Computed values

Task: estimate the GGA-PBEsol result for a (010) slab of monoclinic Ge$_2$STe in P2$_1$/m (4.0 Å film).
Answer: IP 4.51 eV

Q: What does r²SCAN give for a (100) slab of monoclinic Al$_6$P$_5$Sb in C2 (17.7 Å film)?
A: The IP is 5.51 eV.

Q: What does r²SCAN give for a (001) slab of monoclinic NbRhO$_4$ in P2/c (12.8 Å film)?
A: The IP is 6.07 eV.

Task: estimate the TASK result for a (10$\bar{1}$0) slab of hexagonal CsMgI$_3$ (cesium magnesium iodide) in P6$_3$/mmc (7.0 Å film).
Answer: IP 5.64 eV

Q: What does HISS give for the (11-20) surface of Y3ScC2Se2 in P3m1 (9.1 Å film)?
A: The IP is 4.30 eV.

Task: estimate the DFT-LDA result for a 2D form of triclinic GaSe$_2$ in P$\bar{1}$ (1 layer).
Answer: IP 4.78 eV

Task: estimate the GGA-PBEsol result for a (100) slab of tetragonal SnZn$_2$GeAs$_4$ in I$\bar{4}$ (14.4 Å film).
Answer: IP 5.01 eV

Q: What does DFT-LDA give for a (11$\bar{2}$0) slab of pilsenite (Bi$_4$Te$_3$) (9.0 Å film)?
A: The IP is 4.45 eV.

Task: estimate the DFT-LDA result for a (11$\bar{2}$0) slab of rhombohedral CuScOS in R$\bar{3}$m (3.6 Å film).
Answer: IP 5.17 eV

Task: estimate the GGA-PBEsol result for a (010) slab of monoclinic Sn$_2$Pb$_3$S$_2$Te$_3$ in Cm (6.5 Å film).
Answer: IP 4.46 eV

Task: estimate the HSE result for a (001) slab of monoclinic Bi$_2$CaO$_4$ in C2/m (18.3 Å film).
Answer: IP 6.27 eV

Q: What does rev-vdW-DF2 give for a (010) slab of double perovskite NbScSr$_2$O$_6$ in P2$_1$/c (5.7 Å film)?
A: The IP is 5.09 eV.

Task: estimate the DFT-LDA result for a neutral Vac$_{\mathrm{Mo}}$ center in a sheet of MoWS$_4$ (24-atom cell).
Answer: IP 5.90 eV

Q: What does HSE give for a (100) slab of tetragonal HgCdS$_2$ in P$\bar{4}$m2 (10.4 Å film)?
A: The IP is 6.26 eV.

Q: What does AM05 give for the (100) surface of Cu2SnS3 in Cmc21 (5.7 Å film)?
A: The IP is 5.46 eV.
In experiments on Cu2SnS3 (Cc), the ionisation energy is 5.18 eV (powder, photoemission yield spectroscopy).

Q: What does HSEsol give for a (100) slab of VLuO$_3$ perovskite (5.5 Å film) (remark: doubtful: this k-mesh is coarse for a metal)?
A: The IP is 4.94 eV.

Task: estimate the HSEsol+SOC result for a sheet of BiSb2GaSe6 in Cm (1 layer) (remark: doubtful).
Answer: IP 5.94 eV

Task: estimate the SCAN+rVV10 result for the (11-20) surface of InAl3P2Sb2 in P3m1 (6.3 Å film).
Answer: IP 5.36 eV

Q: What does r²SCAN+D3(BJ) give for a 2D form of orthorhombic CaO$_4$Cl$_2$ in Ccce (1 layer)?
A: The IP is 5.08 eV.

Task: estimate the DFT-LDA result for a (100) slab of tetragonal Bi$_2$Ti$_2$Sr$_2$OF$_2$ in I4/mmm (4.1 Å film).
Answer: IP 3.29 eV

Task: estimate the GGA-PBEsol result for the (100) surface of Na4OI2 in I4/mmm (6.9 Å film).
Answer: IP 4.42 eV

Task: estimate the HSEsol result for a (010) slab of rhombohedral HgCd$_4$Se$_2$Te$_3$ in R3m (9.0 Å film).
Answer: IP 5.85 eV

Task: estimate the HSE result for a (100) slab of tetragonal AlInCu$_2$S$_4$ in I$\bar{4}$2m (10.8 Å film).
Answer: IP 5.41 eV

Task: estimate the r²SCAN result for the (110) surface of AgMnBr3 in C2/m (11.5 Å film).
Answer: IP 6.76 eV

Q: What does GGA-PBEsol give for a (100) slab of triclinic CuNb$_2$O$_6$ (copper niobate) in P$\bar{1}$ (3.6 Å film) (remark: not the ground state)?
A: The IP is 5.80 eV.

Q: What does GGA-PBEsol give for the (11-20) surface of Cd3HgS2Te2 in P3m1 (10.9 Å film)?
A: The IP is 5.24 eV.

Task: estimate the HSE06+D3(BJ) result for a 2D form of orthorhombic AgS$_2$ in Fmmm (1 layer).
Answer: IP 6.03 eV

Task: estimate the r²SCAN result for the (110) surface of chalcopyrite AgInSe2 in I-42d (8.6 Å film).
Answer: IP 5.88 eV

Q: What does HISS+SOC give for the (010) surface of B4PAs2Sb in Cm (8.5 Å film)?
A: The IP is 5.93 eV.

Task: estimate the HSE result for a (010) slab of monoclinic HfCu$_2$Ba$_2$S$_5$ in C2/m (3.9 Å film).
Answer: IP 5.37 eV

Task: estimate the r²SCAN+D3(BJ) result for a sheet of Hf2S3Se in Pm (2 layers).
Answer: IP 6.33 eV

Q: What does HISS give for a 2D form of orthorhombic Hf$_2$SSe$_3$ in Pmn2$_1$ (3 layers) (remark: doubtful)?
A: The IP is 6.41 eV.